DFT results

| Crystal | Space group | System | Functional | Remark | Average volume per atom [Å³ per atom] | observed |
|---|---|---|---|---|---|---|
| rhombohedral B6N5P | R3 | -3.6% isotropic strain within the (0001) plane | GFN1-xTB (tight binding) | - | 6.4 | - |
| M'-type yttrium tantalate | - | at 5 GPa | BLYP | - | 12.5 | YTaO4 (P2/c) at ambient pressure: volume = 12.22 Å³/atom (diffraction) |
| trigonal ZnCdMg4O6 | P-3m1 | - | SevenNet-0 (machine-learned potential) | - | 10.4 | - |
| LaTiNO2 | I212121 | - | DFT-PBE | - | 12.5 | - |
| Sb2Te3 | R-3m | - | PBE+D3(BJ) | - | 31.4 | volume = 31.24 Å³/atom (diffraction) |
| orthorhombic Ti2ZrBa3O9 | Pmm2 | at 2.5 GPa | rigid-ion Morse (force field) | doubtful | 13.3 | - |
| Cu2ZnSiO4 | P-3m1 | - | MACE-MPA-0 (machine-learned potential) | - | 10.9 | - |
| rhombohedral B7N4P3 | R3m | +1.5% isotropic strain within the (0001) plane | DFT-PBEsol | - | 8.4 | - |
| dhcp aluminum | - | P63/mmc symmetry prior to optimization | DFT-PBEsol | - | 16.2 | Al (Fm-3m): volume = 16.60 Å³/atom (diffraction) |
| orthorhombic AlTi2LaO6 | Pmn21 | - | DFT-r2SCAN | - | 11.3 | - |
| HfAsI | P3m1 | -2% biaxial strain in the (0001) plane | PET-OMAD-S+D3(BJ) (machine-learned potential) | - | 24.7 | - |
| TiMo3S4Se4 | Pmm2 | +2% biaxial strain in the (010) plane | GFN1-xTB (tight binding) | doubtful: it relaxed to a cell whose proportions differ from the given one's by over 8% | 19.4 | - |
| La2Au4AgAl | R-3m | - | DFT-PBE | - | 22.7 | - |
| monoclinic iron(II) chloride (FeCl2) | C2/m | [010] axis strained uniaxially by +1% | rev-vdW-DF2 | not the ground state | 20.7 | unstrained FeCl2 (R-3m): volume = 21.91 Å³/atom (diffraction) |
| trigonal ordered Si0.5Ge0.25Sn0.25 | P3m1 | -1.5% isotropic strain within the (0001) plane | PET-OMat-S (machine-learned potential) | - | 24.3 | - |
| rhombohedral iron palladium (FePd) | R-3m | - | DFT-PBEsol | - | 13.3 | - |
| tetragonal Co3Mn | P4/mmm | +2% isotropic strain within the (001) plane | revPBE | - | 12.1 | - |
| monoclinic divanadium hydride (V2H) | C2/m | +1% isotropic strain within the (001) plane | PET-OMAD-S (machine-learned potential) | - | 9.4 | - |
| tetragonal manganese gallium selenide (MnGa2Se4) | I-42m | -0.8% isotropic strain within the (001) plane | DFT-PBE | - | 25.3 | unstrained MnGa2Se4 (I-4): volume = 24.76 Å³/atom (diffraction) |
| hexagonal V2FeBa3O9 | P63/mmc | - | PBE+U | - | 13.6 | - |
| Mo2Rh2Cu | I4mm | - | RPBE | - | 14.6 | - |
| monoclinic ordered GeS0.25Se0.75 | Pm | - | rev-vdW-DF2 | - | 23.0 | - |
| Ni2GeSi | P21 | -1.6% biaxial strain in the (001) plane | PET-OMat-S (machine-learned potential) | - | 12.3 | - |
| orthorhombic Ta3HfSi4 | Pmmn | - | DFT-PBEsol | - | 15.8 | - |
| gallium(III) arsenide (GaAs) | - | - | PBEsol+D3 | - | 22.8 | volume = 22.59 Å³/atom (diffraction) |
| bcc tantalum metal | - | - | DFT (LDA) | - | 17.2 | volume = 18.06 Å³/atom (diffraction) |
| rhombohedral Al2AsBi | R3m | - | DFT-PBE | - | 28.1 | - |
| trigonal Sn2CuAu | P-3m1 | +1.5% isotropic strain within the (10-10) plane | DFT-PBEsol | - | 20.5 | - |
| hexagonal Na6SiS | P-6m2 | - | PET-OMat-S (machine-learned potential) | - | 25.7 | - |
| TiTaNbC3 | P3m1 | - | rev-vdW-DF2 | - | 10.9 | - |
| CeLaTa2Se2 | P4mm | - | SevenNet-l3i5 (machine-learned potential) | - | 26.1 | - |
| Pb2TiSnO6 | Pmm2 | - | SevenNet-l3i5 (machine-learned potential) | - | 13.8 | - |